First-principles data

| Crystal | Space group | System | lab value | Method | Remark | Result |
|---|---|---|---|---|---|---|
| Mg₃O₇Zn₄ | R3m, no. 160 | R3m order with 14% unlike pairs | - | DFT (PBE) | - | volume per atom 12.3 A^3/atom |
| Ga₂InO₆Y | R3, no. 146 | +3% biaxial strain in the (10-10) plane | - | DFT (PBE) | - | lattice parameter c 14.67 Å; ρ 5.869 g/cc; mean nearest-neighbour distance 2.057 Å; shortest Ga nearest-neighbour distance 1.984 Å; first-shell Ga bond distance (max.) 2.245 Å; ε_zz (z normal to the (101̄0) plane) -2.527 % |
| MoN₂O₂Ti | C2/m, no. 12 | +1% biaxial strain in the (010) plane | - | DFT (PBE) | - | volume per atom 13.0 A^3/atom |
| MoNbW₂ | Pm, no. 6 | +1.5% uniaxial strain along [100], other dimensions held | - | DFT (r2SCAN) | - | DOS within ~0.2 eV of E_F 0.387 states/eV per atom; ⟨v_F⟩ 7.692 10⁵ m/s; ΔE vs. the undeformed cell 3.987 meV atom⁻¹; axial stress under uniaxial loading (tensile positive) 5.521 GPa |
| Br₃I₅Mg₄ | - | 2D slab | - | DFT (PBE) | - | unit-cell edge length a 8.181 Å; unit-cell edge length b 14.11 Å; mean nearest-neighbour distance 2.810 Å; vertical distance between the top and bottom atoms 3.471 Å; shortest Mg nearest-neighbour distance 2.716 Å; first-shell Mg bond distance (max.) 2.938 Å |
| HfMo | P6̄m2, no. 187 | - | - | PW91 | - | DOS within ~0.2 eV of E_F 0.843 states/eV per atom |
| O₄TiZr | Pmmm, no. 47 | -1% uniaxial strain along [001] | - | DFT (r2SCAN) | - | first-shell Zr bond distance (max.) 2.109 Å; average transverse strain 0.141 % |
| C15 NaPt2 | Fd-3m | - | - | DFT (r2SCAN) | without LO-TO splitting | top zone-centre optical mode 238 cm⁻¹ |
| rhombohedral Al₄C₃ | - | +1.5% biaxial strain in the (0001) plane | unstrained Al4C3 (R-3m): volume 11.42 Å³/atom (diffraction) | PET-MAD-S 1.6+D3(BJ) (machine-learned potential) | - | volume per atom 11.7 A^3/atom |
| BInN₂ | P3m1, no. 156 | - | - | LAK | - | m_e* 0.22 m_0 |
| AsBInP | Pmn2₁, no. 31 | - | - | DFT (PBEsol) | - | volume per atom 18.7 A^3/atom |
| HNb | I4/mmm, no. 139 | -0.75% biaxial strain in the (001) plane | - | DFT (PBEsol) | - | volume per atom 9.8 A^3/atom |
| Ni₃Sb₂Sn₂ | C2/m, no. 12 | +1.5% shear strain between [010] and [100] | - | DFT (PBEsol) | - | mean nearest-neighbour distance 2.571 Å; shortest Ni nearest-neighbour distance 2.523 Å; first-shell Ni bond distance (max.) 2.772 Å |
| CdF₃Rb | Pm3̄m, no. 221 | -2.25% biaxial strain in the (110) plane, other dimensions held | - | RPBE | doubtful | harmonic mean of the directional hole effective masses 1.018 m_0 |
| Ni2CoSn | Fm-3m | - | - | rSCAN | - | volume per atom 12.8 A^3/atom |
| 1T-SnSe2 | P-3m1 | - | formation enthalpy -125 kJ/mol (298 K) | SevenNet-l3i5+D3(BJ) (machine-learned potential) | - | formation energy from the elements -0.37 eV atom⁻¹ |
| As₄GaSc₃ | P3m1, no. 156 | - | - | DFT (PBEsol) | - | ρ 4.304 g/cc; mean nearest-neighbour distance 2.599 Å; unit-cell edge length a 4.511 Å; lattice parameter c 11.04 Å; average Sc-site bond length (4 nearest neighbors) 2.625 Å |
| B₂CoFe | P2₁/m, no. 11 | +1.5% uniaxial strain along [010] | - | DFT (PBE) | - | first-shell B bond distance (max.) 1.835 Å; average transverse strain -0.552 % |
| SSn | - | 2D slab, +1.5% biaxial strain in its plane | - | DFT (PBE) | - | ΔE vs. the undeformed cell 2.062 meV atom⁻¹; mean normal membrane stress (tension positive) 0.606 N/m |
| zinc-blende CdS | F-43m | -0.5% biaxial strain in the (001) plane | unstrained CdS (F-43m): volume 24.81 Å³/atom (diffraction) | DFT (PBE) | - | volume per atom 26.0 A^3/atom |
| D022 Al₃Ta | - | - | density 6.9 g/cm³, a = 3.84 Å (tI8) | DFT (PBEsol) | - | ρ 6.991 g/cc; mean nearest-neighbour distance 2.706 Å; unit-cell edge length a 3.827 Å; lattice parameter c 8.495 Å; average Ta-site bond length (12 nearest neighbors) 2.808 Å |
| osbornite (NTi) | - | - | volume 9.49 Å³/atom (diffraction) | DFT (PBEsol) | - | volume per atom 9.3 A^3/atom |
| CaFe₂O₆Sr | P4/mmm, no. 123 | -1.5% biaxial strain in the (100) plane | - | DFT (PBE) | doubtful | ΔE vs. the undeformed cell 3.639 meV atom⁻¹ |
| BInPSb | R3m, no. 160 | - | - | PET-OMat-S (machine-learned potential) | - | shear modulus (VRH average) 42.04 GPa; Hill Young's modulus E_H 104.6 GPa; C11 127.2 GPa; C12 34.62 GPa; C13 33.29 GPa; C33 158.2 GPa |
| InCuO | Cmme | - | - | revPBE | - | formation energy from the elements -0.42 eV atom⁻¹ |
| TiSi2C3 | P3m1 | -4.5% biaxial strain in the (0001) plane, other dimensions held | - | DFT (PBEsol) | - | mean nearest-neighbour distance 1.855 Å; shortest C nearest-neighbour distance 1.834 Å; first-shell C bond distance (max.) 2.034 Å |
| FeO₄VZn | Cmcm, no. 63 | - | - | PBE+U | - | unit-cell edge length a 5.820 Å; unit-cell edge length b 9.089 Å; lattice parameter c 6.351 Å |
| SbSc₅Se₂Te₇ | P3m1, no. 156 | - | - | rVV10 | - | formation energy from the elements -1.07 eV atom⁻¹ |
| ReSSe | P6₃mc, no. 186 | at 3 GPa | - | PBE+D3(BJ) | - | relative volume variation -4.754 % |
| CO₆Sn₂ | C2, no. 5 | - | - | DFT (PBE) | - | formation energy from the elements -1.21 eV atom⁻¹ |
| AlB₃N₄ | Imm2, no. 44 | at 2 GPa | - | PBEsol+D3(BJ) | - | calculated band gap 2.88 eV |
| TiSiO4 | Cmmm | - | - | SevenNet-0 (machine-learned potential) | - | lowest optical-branch frequency at the BZ center (negative for an imaginary mode) 163.4 cm⁻¹ |